At the PBE level, SrGaAl2Si [No. 164] shows a density of states within about 0.4 eV of the Fermi level of 0.320 states/eV per atom.
At the SCAN level, Sc2Ge2Se2S3 [No. 156] (remark: doubtful: it includes the strain energy of another functional's geometry) shows a formation energy of -1.17 eV/atom.
According to rev-vdW-DF2, ordered Sn0.25Ge0.625Si0.125 [No. 160] has a density of states within about 0.4 eV of the Fermi level of 0.084 states/eV per atom.
At the PBEsol level, rutile VO2 (remark: doubtful) shows a volume of 9.6 Å³/atom. Measurements on it find a volume of 9.77 Å³/atom (diffraction).
At the SevenNet-0 (machine-learned potential) level, Zr6CN5 [No. 12] shows a lowest optical phonon at the zone centre (negative if imaginary) of 131.1 cm⁻¹.
According to PET-OMAD-S (machine-learned potential), TaTiHf4Nb2Si8 [Cmmm] has an elastic Debye temperature of 304.9 K.
According to PET-OMat-S (machine-learned potential), the (100) surface of Ag2CeYSe4 [No. 12] (18.5 Å thick) has a surface energy of 0.11 J/m2.
At the PBE level, the (11-20) surface of TlAlSSe [No. 160] (7.3 Å thick) shows an electron affinity of 4.26 eV.